* orthorhombic AgK2NbS4 (Fddd, No. 70): DD-r2SCANH with spin-orbit coupling computed E_gap 3.96 eV
* KBa2O (Cmme): r2SCAN+rVV10 enthalpy of formation -1.39 eV per atom
* orthorhombic IrPt31S32 (Immm, No. 71): r²SCAN K0 144 GPa
* monoclinic Cs2Ge2S5 (C2/c, No. 15): HSE computed E_gap 3.68 eV
* MnV2O5 (Cmcm): r2SCAN+U+rVV10 volume per atom 13.0 Å3/atom
* tetragonal Ir2Mn (I4/mmm, No. 139): r²SCAN shear modulus of elasticity 164 GPa, Young's modulus E 397 GPa
* Ni2ZnSb (Fm-3m): r²SCAN ρ 9.28 g/cm^3, energy above the convex hull of competing phases 175 meV atom⁻¹, E_coh 3.41 eV per atom, total DOS at the Fermi energy 0.33 per eV per atom
* monoclinic O11Pr2Te4 (C2/c, No. 15): HSE ρ 5.93 g/cm^3, energy above the convex hull of competing phases -13 meV atom⁻¹
* zinc-blende InP (F-43m): r²SCAN shear modulus of elasticity 34 GPa, Young's modulus E 88 GPa; vs experiment: shear modulus 34.3 GPa (isotropic average of measured elastic constants), Young's modulus 93.8 GPa (zincblende, isotropic polycrystal average)
* monoclinic S5Ta (P2_1/m, No. 11): r2SCAN+rVV10 net magnetization 0.00 μB/atom
* ScNi4P3 (P4/mmm): r²SCAN computed E_gap 0.00 eV
* monoclinic RhSbSr (P2_1/c, No. 14): r2SCAN+rVV10 volume per atom 25.6 Å3/atom
* (211)-oriented tetragonal Ca2Ge2Pb surface (P4/mbm, No. 127): r²SCAN surface formation energy 0.67 J/m²
* tetragonal CaO6V3 (P4_2/nmc, No. 137): r²SCAN ρ 4.66 g/cm^3, energy above the convex hull of competing phases 37 meV atom⁻¹, E_coh 6.12 eV per atom, total DOS at the Fermi energy 0.34 per eV per atom
* rhombohedral CrHf4N5 (R-3m, No. 166): r²SCAN computed E_gap 0.00 eV
* monoclinic Cs3O3Pr (C2/m, No. 12): r2SCAN0 (remark: 4f moments left out) net magnetization 0.00 μB/atom